Simulation summary

tetragonal Nd₃PmPa₄O₁₆ (No. 115) was studied in HSE06 (remark: 4f levels left out), where its theoretical band gap equals 4.39 eV.
hexagonal MgNb₁₂PbSi₄C₆ (No. 174) was studied in r²SCAN, where its theoretical band gap equals 0.00 eV.
Within HSE06, rhombohedral SrLaMgAsO₆ (No. 146) is found to have a theoretical band gap of 5.15 eV.
Within r²SCAN, monoclinic Ti₁₁Mo₁₀Al₅₉ (No. 10) is found to have a theoretical band gap of 0.00 eV.
Within LDA, trigonal La₆Rh₅ (No. 162) is found to have a theoretical band gap of 0.00 eV.
Within HSE06, Bi2GeMoO8 (P21/m) is found to have a theoretical band gap of 4.26 eV.
Within HSE06, orthorhombic Ba₂Ca₃B₂C₃N₄ (No. 69) is found to have a theoretical band gap of 1.23 eV.
Within r²SCAN, orthorhombic CuPdVO₆ (No. 18) is found to have a theoretical band gap of 0.00 eV.
2H-WS₂ was studied in DD-r2SCANH with spin-orbit coupling, where its theoretical band gap equals 1.56 eV. When it is measured, the band gap is 1.35 eV (layer-type).
orthorhombic Ag₁₂Ti₅SnS₁₈ (No. 20) was studied in HSE06, where its theoretical band gap equals 1.08 eV.
monoclinic Rb₄TiO₄ (No. 15) was studied in HSE06, where its theoretical band gap equals 4.21 eV.
Within DD-r2SCANH with spin-orbit coupling, tetragonal MgCd₂ZnS₄ (No. 82) is found to have a theoretical band gap of 3.58 eV.
Within r²SCAN, orthorhombic SnSe₂ (No. 33) is found to have a theoretical band gap of 1.59 eV. Experimentally, SnSe2 (phase not stated) has a band gap of 1.0 eV (single crystal, indirect).
rhombohedral ReRu₃Si₄ (No. 146) (NM calculation) was studied in r²SCAN, where its theoretical band gap equals 0.00 eV.
Fe21Ge4BAs3 (P-3m1) was studied in r²SCAN, where its theoretical band gap equals 0.00 eV.
orthorhombic Mn₈Sn₅ (No. 62) was studied in r²SCAN, where its theoretical band gap equals 0.00 eV.
Within HSE06, monoclinic CaWN₂ (No. 11) is found to have a theoretical band gap of 0.00 eV.
Within r2SCANh, triclinic Bi₃HfZrTa₁₁O₃₆ (No. 1) is found to have a theoretical band gap of 4.32 eV.
Within r2SCAN+rVV10, CsHf2Te4 (P2/m) is found to have a theoretical band gap of 0.00 eV.
Within r²SCAN, tetragonal Gd₃Mg₂Si₃O₁₁N (No. 82) is found to have a theoretical band gap of 2.64 eV.
monoclinic ZnNiP₂S₆ (No. 14) was studied in r2SCAN+rVV10, where its theoretical band gap equals 1.46 eV.
cubic Lu₃Ga₅O₁₂ (No. 230) was studied in HSE06, where its theoretical band gap equals 5.21 eV. In experiments on it, the optical gap is 5.53 eV (295 K, absorption onset).
Within HSE06, rhombohedral Pm₃₁AsN₃₀ (No. 148) (remark: 4f levels left out) is found to have a theoretical band gap of 0.46 eV.
monoclinic KVO₂(SO₄)·3H₂O (No. 4) was studied in HSE06, where its theoretical band gap equals 4.66 eV.
GaAl2Sb3 (Cc) was studied in G0W0 with spin-orbit coupling, where its theoretical band gap equals 1.54 eV.
hexagonal WN₂ (No. 181) was studied in HSE06, where its theoretical band gap equals 1.62 eV.
Within r²SCAN, hexagonal Ti₄AlC₃ (No. 194) is found to have a theoretical band gap of 0.00 eV.
NaReN2 (R3m) was studied in HSE06, where its theoretical band gap equals 0.79 eV.
Within r2SCAN+U, orthorhombic Y₄NiV₃O₁₆ (No. 21) is found to have a theoretical band gap of 1.01 eV.
Sr2ZrMoO6 (P21/c) was studied in HSE06, where its theoretical band gap equals 1.52 eV.
tetragonal KTaAs₂ (No. 115) was studied in HSE06, where its theoretical band gap equals 0.52 eV.
Within DD-r2SCANH with spin-orbit coupling, cubic Al₂Hf₂O₇ (No. 227) is found to have a theoretical band gap of 5.65 eV.